Q: What does HSE06@PBE give for Li₂NbBiO₆(112̄0) surface in R3̄, #148 (5.3 Å film)?
A: The calculated band gap E_g is 2.52 eV.

Q: What does PBEsol give for ordered In₀.₅Al₀.₅Sb(112̄0) surface in R3m, #160 (4.5 Å film)?
A: The calculated minimum direct band gap is 1.343 eV.

Q: What does r2SCAN+D3(BJ) give for a freestanding sheet of 2H-WSSe in P6₃mc, #186 (2 layers)?
A: The energy of cleavage is 0.52 J/m2.

Q: What does revPBE give for neutral Sb_P in ordered AlP₀.₂As₀.₆Sb₀.₂ in R3m, #160 (40-atom cell, from the pure elements) (remark: doubtful: it includes the strain energy of another functional's geometry)?
A: The ΔE_f is 1.39 eV.

Task: estimate the PBE result for ordered W₀.₂₅Mo₀.₇₅ in R3̄m, #166.
Answer: mean atomic volume 15.9 Å3/atom

Task: estimate the LAK result for Ge substituting for P in Al5PAs4 in R3m (1 in 4) (remark: doubtful: the moment doesn't fit the electron count, so bands are partly filled on this k-mesh).
Answer: total spin moment per cell 0.830 Bohr magnetons and maximum site-projected spin moment 0.206 Bohr magnetons

Q: What does MACE-MPA-0 (machine-learned potential) give for a freestanding sheet of ordered Al₀.₁₂₅Ga₀.₈₇₅Te₀.₂₅Se₀.₂₅S₀.₅?
A: The formation energy is -0.58 eV/atom.

Task: estimate the PBE+D3(BJ) result for a sheet of BeCl2 in P-3m1 (2 layers).
Answer: energy of cleavage 0.23 J/m2

Task: estimate the PBE result for Cd₂HgS₂Se(112̄0) surface in P3m1, #156 (4.3 Å film).
Answer: surface energy per unit area 0.20 J/m2

Q: What does PBEsol give for B substituting for Zn in CdZnSe2 in P-4m2 (1 in 8)?
A: The calculated widest DOS gap near the Fermi level E_F is 0.642 eV and the calculated HOMO-LUMO energy gap ΔE_HL is 0.000 eV.
When undoped CdZnSe2 (alloy, F-43m) is measured, the band gap is 2.1 eV (experimental value quoted from Adachi's 2009 compilation).

Task: estimate the r2SCAN+D3(BJ) result for Si_P (site 2 of 3) in ordered AlP₀.₇₅Sb₀.₂₅ in P1, #1 (1 in 12) (remark: doubtful).
Answer: total spin moment per cell 0.333 Bohr magnetons and maximum site-projected spin moment 0.034 Bohr magnetons

Task: estimate the PBE result for In₃P₂As(112̄0) surface in P3m1, #156 (8.4 Å film) (remark: doubtful: it includes the strain energy of another functional's geometry).
Answer: surface energy per unit area 0.51 J/m2

Task: estimate the PET-OMat-S (machine-learned potential) result for Rb4Au7Sn2 in R-3m.
Answer: mean atomic volume 31.8 Å3/atom
When it is measured, the volume is 29.88 Å³/atom (diffraction).

Task: estimate the PBEsol result for the (10-10) surface of ZnNiTe2 in P-3m1 (3.7 Å film).
Answer: density of states within about 0.2 eV of the Fermi energy 0.471 states/eV per atom

Task: estimate the MS2 result for a neutral Ni vacancy in Sc2Ni2In in P4/mbm (30-atom cell, from the pure elements) (remark: doubtful: it includes the strain energy of another functional's geometry).
Answer: ΔE_f 0.73 eV

Q: What does LDA give for alpha-quartz germanium dioxide(0001) surface in P3₁21, #152 (5.7 Å film)?
A: The CBM depth below vacuum is 6.37 eV.